## As₂Cs₃Ga₃H₃Sb (R3, #146)
hybrid DFT (HSE06) results
volume: 26.0 Å³ per atom

## As₅GaIn₆P₂ (R3m, #160)
PET-OMAD-S (machine-learned potential) results
volume: 26.7 Å³ per atom

## YPb2 (Cmcm), +1.5% biaxial strain in the (100) plane
DFT (PBEsol) results
volume: 28.0 Å³ per atom
lab value: unstrained YPb2 (Cmcm): volume = 27.77 Å³/atom (diffraction)

## GaMgRu (Pmmm, #47)
hybrid DFT (HSE06) results
lowest optical phonon at the zone centre (negative if imaginary): 153.8 cm⁻¹

## In2Al3N5 (I-4m2)
r²SCAN0 results
calculated smallest direct gap: 3.252 eV

## BeCdZn2S4 (R3m), +3% biaxial strain in the (0001) plane, other dimensions held
DFT (PBEsol) results
lowest optical phonon at the zone centre (negative if imaginary): 46.48 cm⁻¹
mean electronic relative permittivity: 5.992
long-wavelength refractive index (mean over directions): 2.448
birefringence (extraordinary less ordinary index): 0.015

## Al₄PtRh₃ (P4/mmm, #123)
hybrid DFT (HSE06) results
lowest optical phonon at the zone centre (negative if imaginary): 79.49 cm⁻¹

## MgO₆Zn₅ (P31m, #157)
DFT-LDA results
electron effective mass: 0.20 electron masses

## CCa₂Cl₂N₂ (C2/m, #12)
PET-OMAD-S (machine-learned potential) results
lowest optical phonon at the zone centre (negative if imaginary): 121.8 cm⁻¹
mean lattice thermal conductivity at 300 K: 4.153 W/(m K)
mean lattice thermal conductivity at 300 K with a single isotope of each element: 4.215 W/(m K)

## B1 NSc
DFT-LDA results
density of states within about 0.2 eV of the Fermi level: 0.035 states/eV per atom
shear modulus (Hill average): 176.5 GPa
Young's modulus (Hill average): 421.3 GPa
elastic constant C11: 466.9 GPa
elastic constant C12: 110.2 GPa
elastic constant C44: 175.3 GPa

## Hf₂Se₃TaTe₃ (P3m1, #156), biaxially strained by -4.5% in the (0001) plane
rVV10 results
remark: without LO-TO splitting
highest zone-center phonon: 234 cm⁻¹

## A15 IrV₃ (Pm3̄n, #223), biaxially strained by +2.4% in the (111) plane
DFT (r2SCAN) results
lattice constant a: 4.800 Å
density: 10.38 g/cm³
mean distance to the nearest neighbour: 2.463 Å
shortest distance from V to its first shell of neighbours: 2.400 Å
longest distance from V to its first shell of neighbours: 2.982 Å
strain normal to the (111) plane: -2.093 %
lab value: unstrained IrV3 (A15, Pm-3n): a = 4.788 Å